Computed values

Compound; Symmetry; System; Method; Remark; Result; experiment
CoMnCaP2; I-4m2, #119; -; PET-OMat-S (machine-learned potential); -; "Hill shear modulus 70.79 GPa; isotropic Young's modulus in the Voigt–Reuss–Hill (VRH) scheme 161.1 GPa; C11 234.4 GPa; C12 58.74 GPa; C13 36.93 GPa; C33 65.18 GPa"; -
SnSiGe2; Pmn21, #31; -; DFT-r2SCAN; -; electronic density of states near the Fermi level (within about 0.4 eV) 0.027 states/eV per atom; -
bismuth bromide; C2/m, #12; -; r²SCAN+D3(BJ); -; V/N 36 Å³ per atom; volume 36.37 Å³/atom (diffraction)
germanium phosphide; -; silicon replacing phosphorus (site 1 of 3) in a sheet, substituted fraction x = 1/18; PBE+D3; doubtful; E_vac − E_VBM 5.5 eV; -
MoSeTe; P-6m2, #187; -; MS2; doubtful: it includes the strain energy of another functional's geometry; E_f -0.5 eV/atom; -
Ge4SeS3; R3m; -; rVV10; -; "C33 37.85 GPa; C44 30.23 GPa; Γ-point frequency of the computational cell's topmost phonon branch 217.9 cm-1; mixing enthalpy with respect to R3m GeS and R3m GeSe 5.839 meV atom⁻¹; Poisson's ratio (Voigt–Reuss–Hill average) 0.263; isotropic aggregate VP 4.047 km s⁻¹"; -
LaYNb2O8; C2; -; DFT-PBE; -; "computed widest band gap in the vicinity of the Fermi level 3.807 eV; computed gap between the highest occupied and lowest unoccupied levels 3.807 eV"; -
palladium monosilicide; P213, #198; (001) slab, 9.7-Å-thick slab; DFT-PBEsol; -; surface energy per unit area 0.8 J m⁻²; -